Computed values

1. Rb₂K₂AuBr₂Cl [P2/m, #10], +2.4% biaxial strain in the (001) plane: PET-OMAD-S (machine-learned potential) volume 38 Å³ per atom
2. C₂₀H₈O₂ [P2₁/c, #14]: r²SCAN+D3(BJ)-ATM volume 10 Å³ per atom
3. fluorite-type PbO₂: MACE-MPA-0 (machine-learned potential) volume 13 Å³ per atom [lab value: PbO2 (P42/mnm): volume 13.88 Å³/atom (diffraction)]
4. Cu₂HgSnSSe₃ [Cm, #8]: DFT (r2SCAN) volume 24 Å³ per atom